DFT results

Experiment gives PbTiO3 (P4mm) at ambient pressure a volume of 12.68 Å³/atom (298 K, diffraction). According to DFT-r2SCAN, tetragonal PbTiO$_3$ (No. 99) (at 4 GPa) has an atomic volume of 12.3 Å3/atom.